At the DFT (r2SCAN) level, Mo2GaC MAX phase (space group P6_3/mmc) shows a lattice constant a of 3.063 Å and a lattice constant c of 13.07 Å. Measurements on it find a = 3.01, c = 13.18 Å (MAX phase).
According to r2SCAN+D3(BJ), I substituting for Se (site 4 of 7) in Sn4SSe7 (space group Pm) (1 in 14) has a lattice constant a of 6.632 Å, a lattice constant b of 3.829 Å, a lattice constant c of 12.62 Å, a mean distance from the doped site to its 3 nearest neighbours of 3.047 Å and a change in volume per atom of 3.157 %.
At the DFT-PBE level, the point defect Cu_Fe (site 3 of 3) in Fe5Co (space group P-3m1) (-0.8% (0001) biaxial strain ({111} of the parent cubic lattice), 20% Cu-doped) shows a lattice constant a of 2.466 Å, a lattice constant c of 12.81 Å and a mean distance from the doped site to its 12 nearest neighbours of 2.530 Å.
At the DFT (r2SCAN) level, LaAg2In (space group Fm-3m) shows a lattice constant a of 7.200 Å, a density of 8.355 g/cm³, a mean distance to the nearest neighbour of 3.118 Å and a mean distance from In to its 8 nearest neighbours of 3.118 Å. Experimentally, it has a = 7.156 Å (diffraction).